NiCuAl in Pmmm was studied in EAM (force field), where its atomic volume equals 15.8 Å^3/atom. Within GGA-PBEsol, α-quartz silica (-2.4% biaxial strain parallel to (0001)) is found to have an atomic volume of 11.6 Å^3/atom. Measurements on unstrained SiO2 (P3121) find a volume of 12.58 Å³/atom (diffraction). monoclinic AlCu<sub>3</sub>In<sub>2</sub>O<sub>6</sub> in C2/m, No. 12 (+1% [100] uniaxial strain) was studied in optB88-vdW, where its atomic volume equals 13.0 Å^3/atom. Within PET-OMAD-S (machine-learned potential), RhCuAl4 in I422 (+2% uniaxial strain along [001]) is found to have an atomic volume of 15.0 Å^3/atom. orthorhombic Ca<sub>2</sub>O<sub>6</sub>TiZr in Amm2, No. 38 was studied in GGA-PBEsol, where its atomic volume equals 12.9 Å^3/atom. orthorhombic Cu<sub>2</sub>NiO<sub>4</sub> in Imma, No. 74 was studied in PW91, where its atomic volume equals 10.2 Å^3/atom. tetragonal Ag<sub>2</sub>BaSe<sub>2</sub> in I4/mmm, No. 139 was studied in PET-OMat-S (machine-learned potential), where its atomic volume equals 25.6 Å^3/atom. Within PET-OMat-S+D3(BJ) (machine-learned potential), trigonal potassium tellurite in P-3, No. 147 is found to have an atomic volume of 20.1 Å^3/atom. Experimentally, it has a volume of 20.11 Å³/atom (diffraction). Within r²SCAN, rhombohedral gallium phosphide in R-3m, No. 166 is found to have an atomic volume of 20.6 Å^3/atom. Experiment gives GaP (F-43m) a volume of 20.24 Å³/atom (diffraction). rhombohedral ordered Hf<sub>0.6</sub>Ti<sub>0.4</sub>N in R-3m, No. 166 was studied in PET-OMat-S (machine-learned potential), where its atomic volume equals 10.9 Å^3/atom. Within MACE-MPA-0 (machine-learned potential), rhombohedral ordered Mg<sub>0.2</sub>Zn<sub>0.8</sub>O in R-3m, No. 166 is found to have an atomic volume of 10.1 Å^3/atom. rhombohedral lithium aluminate in R3m, No. 160 was studied in r²SCAN, where its atomic volume equals 8.9 Å^3/atom. When LiAlO2 (P41212) is measured, the volume is 10.52 Å³/atom (diffraction). orthorhombic KO<sub>6</sub>ScSn<sub>2</sub> in Amm2, No. 38 (at 8 gigapascals) was studied in GGA-PBEsol, where its atomic volume equals 12.5 Å^3/atom. Within GGA-PBEsol, hexagonal N<sub>3</sub>NbTa<sub>2</sub> in P-62m, No. 189 is found to have an atomic volume of 10.7 Å^3/atom. Within GFN1-xTB (tight binding), beta-silicon nitride (at 9 gigapascals) is found to have an atomic volume of 10.9 Å^3/atom. In experiments on Si3N4 (P63/m) at ambient pressure, the volume is 10.40 Å³/atom (295 K, diffraction). trigonal selenium was studied in PBEsol+D3, where its atomic volume equals 22.9 Å^3/atom. In the lab, Se (P3221) shows a volume of 27.26 Å³/atom (diffraction).